First-principles data

When CuCdSn4O6 (Pm) is calculated with DFT-r2SCAN, the net magnetic moment is 0.07 μB/atom. Experimentally, unstrained TaCo2Al (Fm-3m) has a saturation moment per atom of 0.375 μB. We ran OFR2 on Heusler TaCo₂Al (+2% biaxial strain in the (110) plane, other dimensions held) and found that its net magnetic moment is 0.50 μB/atom. We ran DFT-HSE06 on CoNiAgCu (Pmm2) (-0.5% uniaxial strain along [001]) and found that its net magnetic moment is 0.69 μB/atom. When MnF₃ (Pm3̄m) (spins alternating (001) planes) is calculated with DFT-PBEsol, the net magnetic moment is 0.00 μB/atom. When BaSrFe₂O₆ (P4/mmm) (spins parallel) is calculated with SCAN+rVV10, the net magnetic moment is 0.80 μB/atom. When Fe₆Co (R3̄m) (at 1.5 GPa) is calculated with DFT (LDA), the net magnetic moment is 2.14 μB/atom. When CrCd3 (Pm-3m) is calculated with DFT-PBEsol (remark: not the ground state), the net magnetic moment is 0.93 μB/atom. We ran DFT-r2SCAN on TlMnBr₃ (Pm3̄m) and found that its net magnetic moment is 0.00 μB/atom. When V₂MoSe₄Te₂ (P3m1) (on the lattice of Ta2MoSe4Te2) is calculated with DFT-HSE06, the net magnetic moment is 0.22 μB/atom. When TiMnCoPt (Pmmm) is calculated with DFT-r2SCAN (remark: doubtful: it relaxed to a cell whose proportions differ from the given one's by over 8%), the net magnetic moment is 1.03 μB/atom. We ran rVV10 on V3ReS6Se2 (Imm2) (on the lattice of Ta3ReS6Se2) and found that its net magnetic moment is 0.15 μB/atom. When MnCrP2 (P63/mmc) is calculated with DFT-r2SCAN, the net magnetic moment is 0.52 μB/atom. We ran HSE03 on Mn₄AlC₂As (P6̄m2) (spins ferromagnetic) and found that its net magnetic moment is 1.53 μB/atom. In the lab, Fe3Ge (ε (hexagonal), P63/mmc) shows a saturation moment per atom of 1.65 μB. We ran DFT (LDA) on D019 Fe₃Ge (spins up-up-down-down) and found that its net magnetic moment is 0.00 μB/atom. When ordered Fe₃Sn₀.₅Ge₀.₅ (P4/mmm) is calculated with GAM, the net magnetic moment is 2.01 μB/atom. When TiRuNi₃Co₃ (Amm2) (on the lattice of TiRuNi3Al3) is calculated with DFT-PBEsol, the net magnetic moment is 0.78 μB/atom. We ran HSEsol on FeCN₂ (P6̄m2) and found that its net magnetic moment is 0.00 μB/atom. When ZnMnAsO (P4/nmm) (spins parallel) is calculated with SOGGA, the net magnetic moment is 1.05 μB/atom. When MnBi2O6 (P-31m) is calculated with DFT-r2SCAN (remark: not the ground state), the net magnetic moment is 0.32 μB/atom. When MgV₂O₄ (R3m) is calculated with DFT (LDA) (remark: not the ground state), the net magnetic moment is 0.56 μB/atom. We ran DFT-PBEsol on MgPbMn2Te4 (R3m) (on the lattice of MgHgMn2Te4) and found that its net magnetic moment is 1.23 μB/atom. We ran MS-PBEl on PuRu₃C (Pm3̄m) and found that its net magnetic moment is 0.76 μB/atom. When ZrCo₅ (F4̄3m) is calculated with AM05+SOC, the net magnetic moment is 1.10 μB/atom. We ran WC on CuAu-I-type MnRh (on the lattice of VRh) and found that its net magnetic moment is 0.95 μB/atom.